## wurtzite InN (P6₃mc)
PBE+D3(BJ) results
remark: doubtful
C44: 45.66 GPa
Poisson's ratio (Hill): 0.316
empirical-model Hv: 7.826 GPa
aggregate compressional wave velocity V_P: 5.371 km s⁻¹
transverse elastic wave velocity in the polycrystal: 2.785 km s⁻¹
θ_D^el: 368.2 K
experimental value: Knoop hardness 1140 kgf/mm² (wurtzite), Debye temperature 660 K (wurtzite, calorimetric, calorimetry); InN (P63mc): C44 55 GPa (film, grazing-incidence inelastic x-ray scattering)

## Fe₃Cu₃Sb₂ (P-4m2)
MACE-MPA-0 (machine-learned potential) results
cell volume per atom: 14.2 Å³/atom

## Zn₂SnSiO₆ (P2₁/c)
SevenNet-0 (machine-learned potential) results
cell volume per atom: 9.9 Å³/atom

## Cu₁₂Sn₃Sb (Pmm2), -1.5% equibiaxial strain in (001)
r2SCAN results
distance from copper to the furthest atom in its first coordination sphere: 3.125 Å
strain along the (001) plane normal: 2.055 %

## ZrCrN₂ (P4/mmm)
PBE results
cell volume per atom: 10.9 Å³/atom

## SnGe5Si2 (R3m), +0.75% biaxial strain in the (0001) plane
GFN1-xTB (tight binding) results
cell volume per atom: 24.9 Å³/atom

## VOCl, two-dimensional crystal
PBEsol results
vacuum work function: 5.20 eV

## ScVPSb (P63mc), at 20 GPa
PW91 results
cell volume per atom: 16.2 Å³/atom

## ordered AgCl₀.₇₅Br₀.₂₅ (P4/mmm)
GFN1-xTB (tight binding) results
calculated band-gap energy: 0.77 eV

## W₂Rh₂C (R-3m)
PET-OMAD-S (machine-learned potential) results
incompressibility: 286 GPa

## LiTaO₃ (Cmcm)
r2SCAN+rVV10 results
remark: doubtful: it includes the strain energy of another functional's geometry
energy relative to the R3c phase: 234.6 meV per atom

## HfZrGe₂O₈ (C2/m)
HSEsol results
calculated lowest direct bandgap: 3.652 eV

## LaYO₃ (P-3m1), +1% equibiaxial strain in (10-10), other strain components zero
MACE-MPA-0 (machine-learned potential) results
lowest Γ-point phonon frequency excluding acoustic modes (imaginary reported as negative): 63.34 cm^-1

## Ga7P4As3 (R3), +1% biaxial strain in the (0001) plane
PBEsol results
lowest Γ-point phonon frequency excluding acoustic modes (imaginary reported as negative): 85.68 cm^-1

## Pt₃Fe (Pm-3m), in the Ni₃Fe lattice
revPBE results
magnetic moment per atom: 0.87 Bohr magnetons per atom
experimental value: unstrained Fe0.25Pt0.75 (alloy, Fm-3m): saturation moment per atom 0.94 μB (4.2 K, magnetization)

## CdCl2-type NiCl₂ (R-3m), at a pressure of 3 GPa
PET-OMat-S+D3(BJ) (machine-learned potential) results
lowest Γ-point phonon frequency excluding acoustic modes (imaginary reported as negative): 186.3 cm^-1

## GaSbTe₃ (Immm)
PBE results
density ρ: 6.331 g/cm³
average nearest-neighbor distance: 3.029 Å
lattice parameter along the a axis: 4.336 Å
b: 6.154 Å
unit-cell edge length c: 22.58 Å
mean distance between the gallium site and the 6 closest atoms: 3.060 Å

## Mn2TlS2 (I4/mmm)
LDA results
calculated band-gap energy: 0.00 eV

## Ba₂AlTaO₆ (P4/mmm)
LDA results
remark: doubtful
reciprocal of the direction-averaged inverse hole effective mass: 1.317 m_e

## ordered In₀.₅Ga₀.₅Se (R3m), -2.4% equibiaxial strain in (0001), other strain components zero
PBEsol+D3(BJ) results
strain energy E_s: 11.41 meV per atom
average of the two in-plane principal stresses (tension taken as positive): -3.026 GPa

## Ge₃As₄ (P6₃)
PBEsol results
cell volume per atom: 26.3 Å³/atom

## Au (Fm-3m)
LDA results
density ρ: 19.72 g/cm³
average nearest-neighbor distance: 2.863 Å
lattice parameter along the a axis: 4.048 Å
mean distance between the gold site and the 12 closest atoms: 2.863 Å
experimental value: density 19.32 g/cm³ (ccp, 293 K), a = 4.07 Å (fcc, 298 K)

## La₃Sn (Pm-3m)
LDA results
incompressibility: 51 GPa

## ordered HfTe₁.₅Se₀.₅, two-dimensional crystal
LDA results
remark: doubtful: it includes the strain energy of another functional's geometry
enthalpy of formation: -0.84 eV/atom

## tetragonal SrHfO₃ (I4/mcm), +4.5% equibiaxial strain in (001)
PET-OMat-S (machine-learned potential) results
cell volume per atom: 14.9 Å³/atom

## ScN (P6₃/mmc), -1.5% equibiaxial strain in (0001)
PBE results
cell volume per atom: 13.3 Å³/atom
experimental value: unstrained ScN (Fm-3m): volume 10.94 Å³/atom (diffraction)

## BaTiO3 (Amm2), -3% biaxial strain in the (001) plane
PET-OMAD-S (machine-learned potential) results
cell volume per atom: 12.2 Å³/atom
experimental value: unstrained BaTiO3 (Amm2): volume 12.87 Å³/atom (diffraction)

## LiAg₇ (Fm-3m)
LDA results
enthalpy of formation: -0.08 eV/atom

## MnHg₂Ga₂ (Fmmm), -1.2% equibiaxial strain in (001)
PBEsol results
remark: not the ground state
magnetic moment per atom: 0.20 Bohr magnetons per atom

## fluorite-type Al₂Cu (Fm-3m)
r2SCAN+D4 results
cell volume per atom: 15.5 Å³/atom
experimental value: Al2Cu (I4/mcm): volume 14.96 Å³/atom (diffraction)

## ordered Sn₀.₅Ge₀.₅O₂ (P-42₁m)
LAK results
cell volume per atom: 10.9 Å³/atom

## YGaO₃ (R-3c)
HSE06@PBE results
calculated band-gap energy: 5.27 eV